compound	symmetry	system	experiment	functional	remark	calculated smallest valence-to-conduction band gap at the same k-point [eV]
GeSi3O8	Cmmm	(010) surface, 9.1 Å film	-	PBEsol+D3(BJ)	-	1.946
alpha-cristobalite SiO2	P41212	(001) surface, 8.8 Å film	bulk SiO2 (P42/mnm): optical gap 8.75 eV (single crystal, 290 K, optical absorption threshold)	PBE0@PBE	-	6.297
α-cristobalite-like CO2	P41212	(100) surface, 6.1 Å film	-	HSE06@PBE	-	7.277
wurtzite MgSe	P63mc	(10-10) surface, 14.6 Å film	bulk MgSe (zinc blende, F-43m): band gap 4.05 eV (300 K)	RPBE+D3	-	2.711
B1 PbS	-	(110)-oriented surface, 10.6 Å film	bulk PbS (rocksalt, Fm-3m): smallest direct gap 0.41 eV (300 K, direct)	r2SCAN meta-GGA	-	0.306
γ-CuI	F-43m	-	band gap 2.95 eV (298 K)	DFT-LDA	-	1.010
GeSiO$_{4}$	P2$_{1}$	(001)-oriented surface, 14.1 Å film	-	HSE06@PBE	-	4.813
Sb2Se2Te	R-3m	sheet, 3 layers	-	r2SCAN+D3(BJ)	-	0.493
Cd$_{3}$Zn$_{2}$S$_{5}$	Cm	(010)-oriented surface, 4.0 Å film	-	HSEsol	-	3.263
Ga$_{3}$P$_{2}$As	Cmc2$_{1}$	-	-	HSE06@PBE	-	1.857
Zn$_{3}$S$_{2}$Se	P3m1	-	-	PBE+D3(BJ)	-	1.635
AlN	Fm$\bar{3}$m	(110)-oriented surface, 10.0 Å film	AlN (F-43m): smallest direct gap 5.93 eV (film, spectroscopic ellipsometry)	LAK	-	1.534
sudovikovite (PtSe$_{2}$)	-	two-dimensional structure, 3 layers	-	r2SCAN meta-GGA	-	0.943
Cd$_{2}$MgSe$_{3}$	I$\bar{4}$m2	(100)-oriented surface, 6.4 Å film	-	HSE06@PBE	-	2.599
In$_{3}$P$_{2}$As	Imm2	-	-	revTPSS	-	0.364
BaPbSSe	R3m	(11$\bar{2}$0)-oriented surface, 6.8 Å film	-	GGA-PBE	-	1.194
In$_{2}$SSe$_{2}$	Cm	two-dimensional structure, 2 layers	-	HSE06@PBE	-	1.403
Sc$_{2}$InAl$_{2}$N$_{5}$	C2/m	-	-	DFT-LDA	-	1.906
ZrTi$_{3}$O$_{8}$	Cmmm	(100)-oriented surface, 9.9 Å film	-	GGA-PBE	-	1.555
InGa$_{2}$P$_{2}$As	Imm2	-	-	HSE06@PBE	-	1.186
Si2CN4	Aea2	(100) surface, 11.1 Å film	-	PBE0@PBE	-	5.897
tetradymite-type Sb$_{2}$SeTe$_{2}$	R$\bar{3}$m	two-dimensional structure, 3 layers	bulk Sb2SeTe2 (R-3m): band gap 0.34 eV (296 K, optical transmission)	r2SCAN+rVV10	-	0.340
zinc-blende HfC	F$\bar{4}$3m	-	-	HSE06@PBE	-	0.883
PbCdSeTe	R3m	-	-	GGA-PBE	doubtful: the gap is so narrow that the bands may be crossed or inverted	0.843